Simulation summary

- zinc-blende aluminum antimonide: HSE06+D3 calculated electronic band gap 1.71 eV [experiment: band gap 1.63 eV (300 K, bulk)]
- monoclinic yttrium titanium tantalate in Cm, #8, (11-2)-oriented surface: r²SCAN surface energy per unit area 1.29 J m-2
- half-Heusler MnNiSb in F-43m, #216: r²SCAN mean atomic volume 17.0 Å³/atom [experiment: volume 17.23 Å³/atom (diffraction)]
- rhombohedral cesium iodate in R3m, #160, temperature: 300: Boltzmann equation in r2SCAN average lattice thermal conductivity at room temperature (r2SCAN) 1.07 W/mK, smallest principal value of the lattice thermal conductivity tensor at room temperature from the Boltzmann transport equation with r²SCAN 0.97 W/mK, κL anisotropy (max/min) at room temperature from the r²SCAN phonon BTE 1.15, average frequency-normalised phonon linewidth at room temperature (Boltzmann transport, r2SCAN) 6.22 %, relative coherence contribution to the lattice thermal conductivity at room temperature (BTE, r2SCAN) 10.26 %